Cs2BaPbCl6 (P4/mmm); GGA-PBE; volume: 41.1 A^3/atom
TiCoSi (P-62m, hexagonal), ε_[0001] = +1.5%, uniaxial; optB88-vdW; computed electronic band gap: 0.00 eV
Zn2STe (R3m), +1.6% biaxial strain in the (0001) plane; GGA-PBE; me*: 0.13 m_0
TiHfNb3Ru5 (Pm, monoclinic); GGA-PBEsol (remark: doubtful: it includes the strain energy of another functional's geometry); E_f: -0.38 eV/atom
zinc-blende SiGe; GGA-PBEsol (remark: doubtful: it includes the strain energy of another functional's geometry); structural energy difference relative to the R3m form: -0.17 meV/atom
TiNbO4 (I-4m2); GGA-PBE; density of states within about 0.2 eV of the Fermi energy: 0.592 states/eV per atom; electron spin polarization in an energy window around EF: 71.90 %; maximum local spin moment: 0.451 μ_B
AlCl3 (Pm-3m, cubic); r²SCAN; volume: 25.1 A^3/atom [expt.: AlCl3 (C2/m): volume 22.09 Å³/atom (diffraction)]
CdZn2O3 (Cm, monoclinic), ε_[010] = +2%, uniaxial; GGA-PBEsol; largest Zn–ligand distance in the first coordination shell: 2.038 Å; mean transverse strain ε_trans: -0.762 %
InSbTe3, sheet, on the lattice of BiSbTe3; r²SCAN; vacuum work function: 5.39 eV
Ga3AlO6 (R3, rhombohedral); GGA-PBEsol; hole eff. mass (directional harmonic avg.): 1.486 m_0
Co6HfZr2Si6 (C2/m, monoclinic), ε_[100] = -1.5%, uniaxial; GGA-PBE; volume: 13.4 A^3/atom
Zn7S4Se3 (R3m, rhombohedral), +0.8% (0001) biaxial strain; r²SCAN; strain perpendicular to the (0001) plane: -0.465 %
Cd2SSe (P4/mmm), +2% biaxial strain in the (001) plane; GGA-PBEsol; volume: 21.6 A^3/atom
RuCu2 (Fm-3m, cubic), at the lattice parameters of CoCu2; GGA-PBEsol; Fermi velocity averaged over the Fermi surface: 2.560 10⁵ m/s; maximum local spin moment: 1.049 μ_B
ZrTi7Si8 (Pmmm, orthorhombic), ε_[100] = +2%, uniaxial; GGA-PBEsol (remark: doubtful); E_strained − E_unstrained: 2.266 meV/atom
LaB6 (Pm-3m); revPBE; density of states within about 0.2 eV of the Fermi energy: 0.131 states/eV per atom